First-principles data

Calculations on hcp titanium with r2SCAN meta-GGA yield an atomic volume of 17 Å³/atom. In the lab, Ti (P63/mmc) shows a volume of 17.66 Å³/atom (diffraction).